At the PBEsol level, CaTlSbBr2Cl4 in #5 (-3% uniaxial deformation along [001]) shows a volume of 32.5 Å³ per atom.
According to HSE06, W2SiC in #44 (remark: without LO-TO splitting) has a highest zone-center phonon frequency of 531 cm⁻¹.
At the GAM level, Y3SeS2 in P-3m1 shows a density of states within about 0.2 eV of the Fermi level of 0.522 states/eV per atom.
At the PBEsol level, SiC (silicon carbide) in #44 shows a lowest optical phonon at the zone centre (negative if imaginary) of 302.4 cm⁻¹, a mean lattice thermal conductivity at 300 K of 243.8 W/(m K) and a mean lattice thermal conductivity at 300 K with a single isotope of each element of 262.8 W/(m K). Experimentally, SiC (phase not stated) has a thermal conductivity of 5 W/(cm K).
According to PET-OMat-S (machine-learned potential), Sn3Pb3Si2 in #156 has a lowest optical phonon at the zone centre (negative if imaginary) of 17.69 cm⁻¹.
According to PBEsol, Si2Ge3C in #44 ((001)-plane biaxial strain: +1%) has a volume of 18.0 Å³ per atom.
At the PBEsol level, La2H2Te2SeS in #6 shows a mean distance from Se to its nearest neighbour of 1.493 Å and a mean distance from S to its nearest neighbour of 2.860 Å.
At the GFN1-xTB (tight binding) level, GaAl5NAs5 in P3m1 (remark: doubtful: the cell is unstable against strain in DFT) shows a shear modulus (Hill average) of 24.21 GPa, a Young's modulus (Hill average) of 65.00 GPa, an elastic constant C11 of 102.3 GPa, an elastic constant C12 of 60.64 GPa, an elastic constant C13 of 40.54 GPa and an elastic constant C33 of 131.8 GPa.
According to AM05, InAl7N5AsP2 in #6 has an energy of mixing from InAl7N5P3 and InAl7N5As3 in the Pm structure of -4.635 meV/atom.
According to PET-OMat-S (machine-learned potential), MAX-phase niobium gallium carbide has a lowest optical phonon at the zone centre (negative if imaginary) of 79.08 cm⁻¹.
At the r²SCAN+SOC level, HfMoGe in #62 ((010)-plane biaxial strain: +1%) shows a density of states within about 0.4 eV of the Fermi level of 0.422 states/eV per atom, an energy relative to the unstrained cell of 2.784 meV/atom and a mean in-plane stress, positive in tension of 2.678 GPa.
At the HSE06 level, CaCo2SiGe in #107 shows a volume of 15.2 Å³ per atom.
According to PET-OMAD-S (machine-learned potential), MgTiAg4 in #65 has a formation energy of -0.10 eV per atom.
According to PBEsol, Ti3TaIr2 in #65 has a density of states within about 0.2 eV of the Fermi level of 0.571 states/eV per atom, a shear modulus (Hill average) of 93.82 GPa, a Young's modulus (Hill average) of 246.0 GPa, a Drude plasma energy (mean over directions) of 4.230 eV, a resistivity times mean free path, ρλ (mean over directions) of 13.00 10⁻¹⁶ Ω m² and a Poisson's ratio (Hill average) of 0.311.
At the PBEsol+DMFT level, HfVI6 in #12 ((0001)-plane biaxial strain: +0.75%) shows a largest lasting moment of a d shell in the paramagnet of 2.990 μB and a largest instantaneous moment of a d shell of 3.129 μB.
At the PBEsol level, Sr2MgLi in #99 shows a density of states within about 0.2 eV of the Fermi level of 0.621 states/eV per atom, a mean Fermi velocity of 3.769 10⁵ m/s, a shear modulus (Hill average) of 11.79 GPa, a Young's modulus (Hill average) of 28.54 GPa, an elastic constant C11 of 26.55 GPa and an elastic constant C12 of 10.48 GPa.
According to LDA, Hf2Sn3S10 in #164 has a formation energy of -1.13 eV per atom.
At the r2SCAN level, delafossite silver aluminate in #166 ((0001)-plane biaxial strain: -1.6%) (remark: without LO-TO splitting) shows a highest zone-center phonon frequency of 726 cm⁻¹. Experiment gives unstrained AgAlO2 (3-layer polytype, R-3m) a highest zone-centre phonon of 711 cm⁻¹ (powder, Raman).
According to r2SCAN, Al2Se5 in #87 (uniaxial ε_[100] = +2%, ε⊥ = 0) has a lowest optical phonon at the zone centre (negative if imaginary) of 79.94 cm⁻¹, a mean electronic relative permittivity of 8.000 and a long-wavelength refractive index (mean over directions) of 2.828.
At the PBEsol level, LaCu2Zn2 in I4/mmm (+3% biaxial strain in the (110) plane, other dimensions held) shows a calculated band gap of 0.00 eV.
At the HISS level, Zn4SeS2Te in #82 ((100)-plane biaxial strain: -1%) shows a calculated smallest direct gap of 2.995 eV.
According to LDA, Zr3O in P6322 (remark: doubtful: it includes the strain energy of another functional's geometry) has a formation energy of -1.59 eV per atom.
According to vdW-DF-cx, CaO2 (calcium peroxide) in #33 ((001)-plane biaxial strain: -3%) has an energy relative to the unstrained cell of 11.96 meV/atom and a mean in-plane stress, positive in tension of -5.018 GPa.
At the CAM-B3LYP level, In2GaP2Sb in #1 shows a calculated band gap of 3.08 eV.
At the WC level, Zr4AgGa in #97 shows a density of states within about 0.4 eV of the Fermi level of 1.200 states/eV per atom.
According to PBEsol, SrLaAgSe3 in Cmcm has a volume of 26.5 Å³ per atom.
According to r2SCAN, FrTlInCl3 in #65 has a volume of 37.8 Å³ per atom.
According to PBEsol, Ba4AsSe2Cl in P2/m has a transverse speed of sound in a polycrystal of 2.051 km/s and an elastic Debye temperature of 207.6 K.
According to vdW-DF-cx, NaGaSnS4 in #82 (remark: doubtful: it includes the strain energy of another functional's geometry) has a formation energy of -0.78 eV per atom.
At the MACE-MPA-0 (machine-learned potential) level, Ru2Al3 in I4/mmm shows a volume of 13.8 Å³ per atom.
At the HSE06 level, Mo4WRu3 in #139 (same cell size and shape as Ta4WRu3) shows a calculated band gap of 0.00 eV.
At the PBEsol level, ZnInAl in P4/nmm shows an elastic constant C33 of 110.3 GPa, an elastic constant C44 of 17.70 GPa, a Poisson's ratio (Hill average) of 0.353, a longitudinal speed of sound in a polycrystal of 3.816 km/s, a transverse speed of sound in a polycrystal of 1.817 km/s and an elastic Debye temperature of 228.6 K.